HSE06+D3(BJ) gives WS3 (space group P-1) a computed band gap of 0.0 eV.
DFT-r2SCAN predicts that intermetallic ReRu3Co2 (space group No. 38) has a computed band gap of 0.0 eV.
DFT-HSE06 predicts that wurtzite ZnTe (space group P63mc) (+3% biaxial strain in the (11-20) plane) has a computed band gap of 1.7 eV. Experimentally, ZnTe (P63mc) has a band gap of 2.3 eV (nanostructure, micro-photoluminescence of single nanowires at room temperature).
DD-RSH-CAM gives In2Hf2O7 (indium hafnium oxide) (space group No. 12) (in the Ga2Hf2O7 lattice) a computed band gap of 4.3 eV.
rev-vdW-DF2 predicts that Li4Si2S5O (space group No. 8) has a computed band gap of 1.2 eV.
vdW-DF-cx predicts that Mo2AlN (space group P63/mmc) (on the lattice of Mo2CrN) has a computed band gap of 0.0 eV.
BEEF-vdW gives lithium ytterbium oxide (space group No. 166) (remark: 4f levels left out) a computed band gap of 4.8 eV.
WC gives KCdBiBr6 (space group P312) a computed band gap of 3.2 eV.
DFT-HSE06 gives intermetallic PdAuAg2Sn6 (space group No. 3) (uniaxial strain ε = +1.6% along [100]) a computed band gap of 0.0 eV.
WC gives MnP-type palladium monogermanide a computed band gap of 0.0 eV.
GW (G0W0@HSE06) predicts that ScSeTe (space group No. 2) has a computed band gap of 1.2 eV.
PBEsol+DMFT predicts that intermetallic Fe3CoPtNi (space group No. 99) has a computed band gap of 0.0 eV.